compound	space group	case	functional	GGA-PBEsol atomic volume [Å3/atom]	formation energy calculated with the PBEsol functional [eV per atom]	measured
monoclinic Zr$_4$IrSi$_4$	C2/m	compare: mixture	PBEsol	16.82	-1.071	-
Na2BeO2	Ibam	compare: mixture	PBEsol	10.25	-1.919	Na2BeO2 (P21): volume = 11.89 Å³/atom (diffraction)